crystal, symmetry, system, functional, theoretical minimum direct energy gap [eV], expt.
monoclinic HfO₂, "P2₁/c, monoclinic", +2% (001) biaxial strain, mBJ, 5.573, "unstrained HfO2 (monoclinic, P21/c): smallest direct gap = 5.61 eV (powder, 300 K, diffuse reflectance)"
CdI2-type HfSe₂, -, under an applied pressure of 3 GPa, B3LYP, 2.486, "HfSe2 (1T, P-3m1) at ambient pressure: smallest direct gap = 2.02 eV (reflectivity)"
RbBe₂BO₃F₂, "R32, rhombohedral", using the KBe₂BO₃F₂ cell parameters, HSE06@PBE, 8.025, unstrained RbBe2BO3F2 (R32): optical gap = 8.18 eV (UV absorption edge)
MgSn₃O₄, "P4mm, tetragonal", -, HSE06@PBE, 2.432, -
Ge2ZrTiO8, P2, -, mBJ, 3.859, -
rock-salt SrSe, "Fm3̄m, cubic", -, HSE06@PBE, 3.789, "smallest direct gap = 4.47 eV (NaCl structure, 2 K, at X)"
BaPbTiSnO₆, "F4̄3m, cubic", +1.2% [001] uniaxial strain, HSEsol, 4.189, -
Zn2SnO4, Pbam, -0.5% biaxial strain in the (001) plane, HSE06@PBE, 3.095, -
Y₃GaSb₄, "P3m1, trigonal", under an applied pressure of 8 GPa, GLLB-SC, 0.480, -
Ga₂AlN₃, "Cm, monoclinic", -, PBE, 2.422, "Ga2AlN3 (alloy, P63mc): band gap = 4.09 eV (film, photoluminescence peak)"
BaTiO₃, "C222₁, orthorhombic", "uniaxially strained by +1.5% along [001], zero transverse strain", PBEsol0, 4.441, "unstrained BaTiO3 (P4mm): smallest direct gap = 3.05 eV (298 K, optical absorption)"
AlBP₂, "P3m1, trigonal", "biaxially strained by +2% in the (0001) plane, cell otherwise fixed", HSE06@PBE, 1.615, -
ordered CdS₀.₅Se₀.₅, "P4̄m2, tetragonal", "biaxially strained by +3% in the (001) plane, cell otherwise fixed", HSE06@PBE, 1.479, -
ordered W₀.₅Mo₀.₅Se₂, "P3̄m1, trigonal", -, HSE06@PBE, 1.915, "W0.5Mo0.5Se2 (alloy, P63/mmc): smallest direct gap = 1.56 eV (optical absorption at room temperature)"
LiYSeTe, "P3m1, trigonal", -, AM05, 1.826, -
AgBiCl₄, -, 2D sheet, PBEsol, 1.623, -